Simulation summary

At the DFT (PBEsol) level, Ga6N3P2As (P3m1) (-1.2% isotropic strain within the (0001) plane) shows a volume per atom of 15.6 Å³ per atom.
At the DFT (PBEsol) level, RuCo3NiSi10 (Cm) shows a volume per atom of 13.0 Å³ per atom.
At the DFT (PBE) level, AgCuClBr (P3m1) (remark: doubtful: it includes the strain energy of another functional's geometry) shows a heat of formation of -0.47 eV atom⁻¹.
At the DFT-LDA level, ordered Zn0.5Cd0.5Se0.5Te0.5 (P3m1) shows a C33 of 102.0 GPa, a C44 of 16.43 GPa, a Hill-averaged Poisson ratio of 0.336, a longitudinal sound speed in the polycrystalline material of 3.770 km s⁻¹, a S-wave velocity of the polycrystalline material of 1.873 km s⁻¹ and an elastic Debye temperature θD of 207.6 K.
According to PET-MAD-S 1.6 (machine-learned potential), ZrSi3C2Ge2 (P3m1) has a bulk modulus of 126 GPa.
According to PBE+U, BaZn3Mn4O12 (Im-3) has a magnetic moment per atom of 0.60 μB per atom.
According to DFT (PBE), C5SiN8 (R-3m) (remark: doubtful: it includes the strain energy of another functional's geometry) has a heat of formation of 1.02 eV atom⁻¹.
At the GW (G0W0 from PBE) level, ordered GaSe0.25S0.75 (P3m1) shows a calculated bandgap energy of 2.22 eV.
According to rSCAN, Pd3Bi2AlI2 (I-4m2) (remark: doubtful: it includes the strain energy of another functional's geometry) has a heat of formation of -0.34 eV atom⁻¹.
According to r2SCAN meta-GGA, ordered PbGe0.5Sn0.5 (R3m) has a heat of formation of 0.19 eV atom⁻¹.
According to rev-vdW-DF2, ScGe2SbSe5 (P3m1) (remark: doubtful) has a me* of 0.57 m₀.
Experiment gives TiO2 (anatase, I41/amd) a band gap of 3.26 eV (powder, 300 K, UV-VIS-NIR reflection spectroscopy). At the HSE06 hybrid DFT level, titanium dioxide (TiO2) (P42/nmc) shows a calculated bandgap energy of 3.91 eV.
At the r2SCAN meta-GGA level, TiW (Pm-3m) shows a volume per atom of 15.9 Å³ per atom.
At the DFT-LDA level, MnCo5Pd2 (P3m1) (remark: doubtful) shows a heat of formation of 0.09 eV atom⁻¹.
According to DFT (PBEsol), ordered CsTlBr0.5Cl2.5 (I4mm) (-3.6% [100] uniaxial strain) has a me* of 0.23 m₀.
At the PBE+D3 level, a nanosheet of gallium selenide (GaSe) shows a lowest Γ-point phonon frequency excluding acoustic modes (imaginary reported as negative) of 60.95 cm^-1.